| crystal | symmetry | case | measured | method | remark | calculated bandgap [eV] |
|---|---|---|---|---|---|---|
| Y$_4$N$_2$Se$_2$S | C2/m | - | - | G0W0 with spin-orbit coupling | - | 2.71 |
| YCBr | C2/m | - | band gap = 0 eV (a metal, no gap) | rev-vdW-DF2 | - | 0.00 |
| ordered As$_2$Te$_{1.5}$Se$_{1.5}$ | Cm | - | As2Te1.5Se1.5 (alloy, amorphous): optical gap = 0.94 eV (optical absorption edge) | HSE | - | 0.72 |
| Ba24MnSn7O40 | I-4 | - | - | r²SCAN | - | 1.36 |
| Hg$_2$ZnTe$_3$ | Cc | - | - | r²SCANh | - | 0.66 |
| Zr$_6$PtPb$_2$ | P-62m | - | - | r²SCAN | - | 0.00 |
| Heusler Co2HfSn | Fm-3m | - | - | r²SCAN | - | 0.00 |
| Ba$_3$AlSb$_3$ | Cmce | - | - | HSE06 with spin-orbit coupling | - | 0.80 |
| Ta$_5$W | C2/m | - | - | GGA-PBEsol | - | 0.00 |
| YZr4N6 | Cmcm | - | - | HSE | - | 0.00 |
| ordered TiGe$_{0.125}$Si$_{0.875}$ | P-1 | - | - | r²SCAN | - | 0.00 |
| ordered Bi$_2$Te$_{1.5}$S$_{1.5}$ | R3m | - | Bi2Te1.5S1.5 (alloy, R-3m): band gap = 0.2 eV (ARPES at 10-80 K) | HSE | without spin-orbit coupling | 0.74 |
| CuSbS$_2$ | Pnma | - | optical gap = 1.5 eV (surface oxidised to antimony oxide, optical measurements) | HSE | - | 1.58 |
| BaMg$_{12}$ | I4/mmm | - | - | GGA-PBEsol | - | 0.00 |
| ordered Mg$_{0.25}$Zn$_{0.75}$Te | P-43m | - | Mg0.25Zn0.75Te (alloy, F-43m): band gap = 2.4 eV (UV-vis-NIR transmittance) | HSE | - | 2.31 |
| Ba$_8$PbSn$_7$O$_{16}$ | P1 | - | - | r²SCANh | - | 2.35 |
| Gd$_3$InO$_6$ | R-3 | - | - | HSE | - | 4.97 |
| InAl2N3 | Cmc21 | - | - | DD-RSH-CAM with spin-orbit coupling | - | 4.05 |
| Cd$_8$PbGe$_7$P$_{16}$ | I-4 | - | - | r²SCANh | - | 1.51 |
| Sc8SnSi7O28 | P1 | no spin | - | r²SCAN0 | - | 7.36 |
| hexagonal GdInO$_3$ | - | - | - | r²SCANh | - | 3.27 |
| Zn$_8$InGa$_{15}$O$_{32}$ | R-3m | - | - | r²SCANh | - | 4.02 |
| Pb$_2$ZrTiO$_6$ | P4mm | - | - | DD-r²SCANH with spin-orbit coupling | - | 3.69 |
| BeZnGe2As4 | I-4 | - | - | HSE | - | 1.30 |